C3NTi3V (R3m), substitutional P on the N site (P_N), 1-in-4 replacement
functional: TM
average DOS within approximately ±0.4 eV of the Fermi level: 0.339 states/eV per atom

WGeSi (P4mm), Al substituting for Si (next to 1 Ge, 4 Si and 5 W), 1 in 16
functional: r2SCAN+D3(BJ)-ATM
average DOS within approximately ±0.4 eV of the Fermi level: 0.180 states/eV per atom

CGa6Hf10 (P-31m), neutral Ga self-interstitial (Ga_i), 34-atom supercell
functional: r²SCAN
average DOS within approximately ±0.4 eV of the Fermi level: 0.625 states/eV per atom

Fe2P4Sr (I4/mmm), substitutional Zn on the Fe site (Zn_Fe), 1-in-8 replacement
functional: optB88-vdW
average DOS within approximately ±0.4 eV of the Fermi level: 0.581 states/eV per atom
spin polarization around the Fermi energy: -7.05 %
total magnetization of the cell: 2.437 Bohr magnetons
maximum local spin moment: 0.645 Bohr magnetons

B6Co21Mn2 (Fm-3m), substitutional Ga on the B site (Ga_B), 1-in-6 replacement
functional: r²SCAN
average DOS within approximately ±0.4 eV of the Fermi level: 0.895 states/eV per atom
spin polarization around the Fermi energy: -56.20 %
total magnetization of the cell: 38.39 Bohr magnetons
maximum local spin moment: 3.615 Bohr magnetons

CaAu8Al4 (C2/m), neutral Al interstitial, 26-atom cell
functional: HSEsol
average DOS within approximately ±0.4 eV of the Fermi level: 0.256 states/eV per atom

Mo8W (I4/mmm), neutral W antisite on the Mo site (W_Mo) (next to 8 Mo), 27-atom supercell
functional: HSE06
average DOS within approximately ±0.4 eV of the Fermi level: 0.469 states/eV per atom

Rh2Si (Pnma), substitutional Sn on the Si site (Sn_Si), 1-in-8 replacement
functional: LDA
average DOS within approximately ±0.4 eV of the Fermi level: 0.688 states/eV per atom

CuPd5Se8 (I-4m2), neutral vacancy on the Se sublattice (V_Se) (next to 1 Cu and 3 Pd), 28-atom supercell
functional: r2SCAN+SOC
average DOS within approximately ±0.4 eV of the Fermi level: 0.476 states/eV per atom

Ag4AuCuN2Te8 (P-4)
functional: HSE06
average DOS within approximately ±0.4 eV of the Fermi level: 0.237 states/eV per atom

Ta2MoCrN4 (P-6m2)
functional: r²SCAN
average DOS within approximately ±0.4 eV of the Fermi level: 0.456 states/eV per atom

Al2Ga8Zn (Cmmm), substitutional Hg on the Al site (Hg_Al), 1-in-6 replacement
functional: PBEsol
remark: doubtful: it relaxed to a cell whose proportions differ from the given one's by over 8%
average DOS within approximately ±0.4 eV of the Fermi level: 0.380 states/eV per atom

Ti12AgIn3 (P4/mmm), Si substituting for In (site 2 of 2), 1 in 6
functional: r2SCAN+SOC
average DOS within approximately ±0.4 eV of the Fermi level: 1.222 states/eV per atom

W3Ti5Si8 (Pmm2), neutral Si vacancy (site 2 of 4), 32-atom cell
functional: r2SCAN+D3(BJ)
average DOS within approximately ±0.4 eV of the Fermi level: 0.566 states/eV per atom

La2PPt2Sb (P3m1)
functional: vdW-DF3-opt1
average DOS within approximately ±0.4 eV of the Fermi level: 0.418 states/eV per atom

AgCoRu6 (P4/mmm), substitutional Cd on the Ag site (Cd_Ag), 1-in-4 replacement
functional: r²SCAN
average DOS within approximately ±0.4 eV of the Fermi level: 1.250 states/eV per atom

Nb9Zr2 (C2/m)
functional: WC
average DOS within approximately ±0.4 eV of the Fermi level: 1.359 states/eV per atom

C3FeLa3 (Cmcm)
functional: PBEsol
average DOS within approximately ±0.4 eV of the Fermi level: 0.647 states/eV per atom
spin polarization around the Fermi energy: -0.34 %
maximum local spin moment: 0.371 Bohr magnetons

Ru4Cu3O12 (Im-3)
functional: optPBE-vdW
average DOS within approximately ±0.4 eV of the Fermi level: 0.722 states/eV per atom

In5PdSc (P4/mmm), substitutional Hf on the Sc site (Hf_Sc), 1-in-4 replacement
functional: LDA
average DOS within approximately ±0.4 eV of the Fermi level: 0.431 states/eV per atom

Ti4TaN4 (I4/m)
functional: HSE12s
average DOS within approximately ±0.4 eV of the Fermi level: 0.305 states/eV per atom

GaNb6Ti (Amm2), substitutional Hf on the Ti site (Hf_Ti), 1-in-4 replacement
functional: PBEsol
average DOS within approximately ±0.4 eV of the Fermi level: 1.004 states/eV per atom

A15 Nb3Si
functional: LDA
average DOS within approximately ±0.4 eV of the Fermi level: 1.096 states/eV per atom

D019 Fe3Ge
functional: HISS
remark: doubtful: the cells may be in different spin or electronic states, so their differences needn't come from the stated change
average DOS within approximately ±0.4 eV of the Fermi level: 0.266 states/eV per atom
spin polarization around the Fermi energy: -19.81 %
maximum local spin moment: 3.103 Bohr magnetons
experimental value: ordered moment = 2 μB (hexagonal kagome, Mn3Sn type, for Fe)

Pd2Se2Y7 (Imm2), neutral vacancy on the Y sublattice (V_Y) (next to 2 Pd and 2 Se), 33-atom supercell
functional: rev-vdW-DF2
average DOS within approximately ±0.4 eV of the Fermi level: 0.915 states/eV per atom

BaHfNbO6Pb (F-43m)
functional: PBEsol
average DOS within approximately ±0.4 eV of the Fermi level: 0.309 states/eV per atom
highest zone-center phonon frequency of the computed cell: 782.4 cm^-1

NOZr6 (R-3), substitutional S on the N site (S_N), 1-in-4 replacement
functional: HSE06
average DOS within approximately ±0.4 eV of the Fermi level: 0.384 states/eV per atom

Ti2CoZn (P4/mmm), Au substituting for Zn, 1 in 8
functional: r²SCAN
average DOS within approximately ±0.4 eV of the Fermi level: 0.800 states/eV per atom
spin polarization around the Fermi energy: 35.76 %
total magnetization of the cell: 7.179 Bohr magnetons
maximum local spin moment: 1.564 Bohr magnetons

Pt7Al (Fm-3m), Ga substituting for Al, 1 in 4
functional: optB86b-vdW
average DOS within approximately ±0.4 eV of the Fermi level: 0.996 states/eV per atom

beta-molybdenum digermanide (I4/mmm), substitutional Cd on the Ge site (Cd_Ge), doped with 25% cadmium
functional: r2SCAN+SOC
average DOS within approximately ±0.4 eV of the Fermi level: 0.543 states/eV per atom

Co4Ni3Pt (Pmma), substitutional Au on the Ni site (Au_Ni) (site 3 of 3), 1-in-12 replacement
functional: r²SCAN
average DOS within approximately ±0.4 eV of the Fermi level: 0.819 states/eV per atom
spin polarization around the Fermi energy: -67.96 %
total magnetization of the cell: 40.81 Bohr magnetons
maximum local spin moment: 2.078 Bohr magnetons

AgAl3Cu4 (Pmma), substitutional Cd on the Ag site (Cd_Ag), 1-in-4 replacement
functional: r2SCAN+SOC
average DOS within approximately ±0.4 eV of the Fermi level: 0.224 states/eV per atom